Computed values

Compound, Space group, Case, Method, Remark, Result, experiment
intermetallic HfZr₃Au₂ (110), "P4mm, #99", t_film = 4.6 Å, DFT-PBEsol, -, work function Φ 4.0 eV, -
indium aluminum phosphide In₂AlP₃, "Cmc2₁, #36", "(110) facet, t_film = 8.0 Å", DFT-HSE06, -, mean nearest-neighbour (NN) spacing 2.416 Å; film thickness (nucleus to nucleus) 7.587 Å; shortest interatomic distance 2.303 Å, -
intermetallic Mg₄Au₃Ga, "P4/mmm, #123", -, DFT-r2SCAN, -, a-axis lattice constant 3.304 Å; lattice parameter c 13.01 Å; crystallographic density Dx 8.864 g/cm^3; mean nearest-neighbour (NN) spacing 2.829 Å; shortest interatomic distance 2.809 Å, -
intermetallic NiCu₂Al₃, "P4/mmm, #123", -, DFT-PBEsol, -, E_f -0.4 eV/atom, -
PbSeO4, P21/c, "(001) surface, 7.0 Å film", DFT-HSE06, -, theoretical bandgap 5.0 eV, "bulk PbSeO4 (P21/c): band gap 4.3 eV (powder, diffuse reflectance)"
calcium cobalt fluoride CaCoF₅, "C2/c, #15", "neutral Co self-interstitial, 28-atom supercell, elemental reference states", DFT-r2SCAN, not the ground state; doubtful, energy of formation -1.8 eV, -
Bi₂O₁₂S₃, "C2/c, #15", -, DFT-r2SCAN, -, E_f -1.5 eV/atom, Bi2O12S3 (phase not stated): formation enthalpy -2544.3 kJ/mol (298 K)
L12 Pd₃Sn, -, "As-for-Sn substitution, sublattice concentration 1/8", DFT-HSE06, -, theoretical energy separation between the highest filled and lowest empty states 0.000 eV, -
beta-tungsten trioxide, "Pbcn, #60", "Te-for-W substitution, sublattice concentration 1/8", DFT-HSE06, doubtful: two programs disagree under PBEsol, ΔE_sub 5.7 eV, -
GeHf₂O₈Sn, "C2/m, #12", "neutral Hf vacancy, 36-atom supercell", DD-r²SCANH, doubtful, theoretical widest band gap in the vicinity of the Fermi level 2.954 eV, -
LiNaPo, "P4/nmm, #129", "neutral Na vacancy, 24-atom supercell, elemental reference states", DFT-PBEsol, -, energy of formation 2.1 eV, -
Al₃As₄In₃P₂, "P3m1, #156", "Si-for-P substitution (next to 4 Al), sublattice concentration 1/6", DFT-r2SCAN, "doubtful: the moment doesn't fit the electron count, so bands are partly filled on this k-mesh", theoretical widest band gap in the vicinity of the Fermi level 1.111 eV; theoretical energy separation between the highest filled and lowest empty states 0.000 eV, -
Nb4AsP3, Cm, "Sb substituting for As (site 1 of 2), 1 in 4", DFT-PBEsol, "doubtful: the average over energy may be far from the value at the Fermi level itself, and can even change the other way", DOS near EF (about ±0.4 eV) 0.286 states/eV per atom, -
In2Ga3As2Sb3, Imm2, "(100) surface, 4.3 Å film", DFT-PBEsol, -, E_surf 0.4 J/m^2, -
gallium aluminum phosphide Ga₃Al₂P₅, "C2, #5", "(100) facet, t_film = 4.3 Å", HISS, -, theoretical bandgap 1.6 eV, -
SnGe3C2, P3m1, -, DFT-r2SCAN, -, E_f 0.6 eV/atom, -